Compound & Symmetry & Theory & Mean atomic volume [Å^3/atom] & lab value \\
\hline
PrYH6 & P4/mmm & r2SCAN & 9.2 & - \\
MgSiO3 & C2/m & MACE-MPA-0 (machine-learned potential) & 10.4 & MgSiO3 (Pbca): volume 10.41 Å³/atom (diffraction) \\
AuBiTe4 & P2/m & PET-MAD-S 1.6 (machine-learned potential) & 32.8 & - \\
tetradymite (Bi$_{2}$Te$_{2}$S) & - & LDA & 30.2 & volume 32.29 Å³/atom (diffraction) \\
SnGe2SiO8 & Imm2 & MACE-MPA-0 (machine-learned potential) & 10.0 & - \\
SrSi2 & P4332 & PET-OMAD-S+D3(BJ) (machine-learned potential) & 21.9 & volume 23.26 Å³/atom (diffraction) \\
Sc$_{2}$Al & P6$_{3}$/mmc & MACE-MPA-0 (machine-learned potential) & 21.2 & - \\
Mg$_{2}$BiSbN$_{4}$ & I$\bar{4}$m2 & PBE+D3(BJ) & 12.3 & - \\
ordered AlTe$_{0.5}$Se$_{0.5}$ & P$\bar{6}$m2 & LDA & 27.0 & - \\
Mn$_{3}$Sn & P6$_{3}$/mmc & MACE-MPA-0 (machine-learned potential) & 13.9 & - \\
Sn$_{2}$SiGe$_{3}$ & Cmc2$_{1}$ & r2SCAN & 25.9 & - \\
diamond cubic Si & Fd-3m & PBEsol & 20.1 & volume 20.02 Å³/atom (diffraction) \\
B20 PtAl & - & PBEsol & 14.4 & - \\
Al$_{3}$As$_{2}$Sb & Imm2 & MACE-MPA-0 (machine-learned potential) & 25.2 & - \\
Ga2Al3As2Sb2P & Cm & PBE & 25.5 & - \\
Si$_{2}$CGe & Pmn2$_{1}$ & PBEsol & 14.8 & - \\
GaAl2P2As & Cm & GFN1-xTB (tight binding) & 21.8 & - \\
Ag & Fm$\bar{3}$m & LAK & 19.4 & volume 16.87 Å³/atom (diffraction) \\
ferroelectric LiTaO$_{3}$ & - & PBEsol & 10.5 & volume 10.57 Å³/atom (293 K, diffraction) \\
Cd$_{6}$S$_{5}$Se & P1 & Stillinger-Weber (force field) & 25.3 & - \\
CrB-type SrSi & Cmcm & PET-OMat-S (machine-learned potential) & 27.9 & volume 27.64 Å³/atom (diffraction) \\
Li$_{4}$SrPb$_{3}$N$_{4}$ & I$\bar{4}$2m & PBE & 17.6 & - \\
monoclinic LaTaO$_{4}$ & - & LDA & 13.1 & volume 13.63 Å³/atom (diffraction) \\
LaCu$_{2}$Ge$_{2}$ & I4/mmm & PET-MAD-S 1.6 (machine-learned potential) & 17.9 & - \\
Pb$_{2}$ZrSnO$_{6}$ & Fm$\bar{3}$m & PBE & 14.3 & - \\
TiSiC2 & P3m1 & r2SCAN & 11.7 & - \\
M'-YTaO$_{4}$ & - & r2SCAN+D3(BJ) & 12.2 & volume 12.22 Å³/atom (diffraction) \\
AlInGa2Sb4 & Cm & MACE-MPA-0 (machine-learned potential) & 31.3 & - \\
Al$_{3}$P$_{2}$Sb & Imm2 & PBE+D3(BJ) & 23.0 & - \\
clausthalite (PbSe) & - & PBE & 30.0 & volume 28.67 Å³/atom (298 K, diffraction) \\
ordered CdBiO$_{2}$Br$_{0.5}$Cl$_{0.5}$ & Pm & PBE+D3(BJ) & 19.7 & - \\
Na$_{2}$ZnGeO$_{4}$ & C222$_{1}$ & PBEsol & 13.5 & Na2ZnGeO4 (Pc): volume 13.26 Å³/atom (diffraction) \\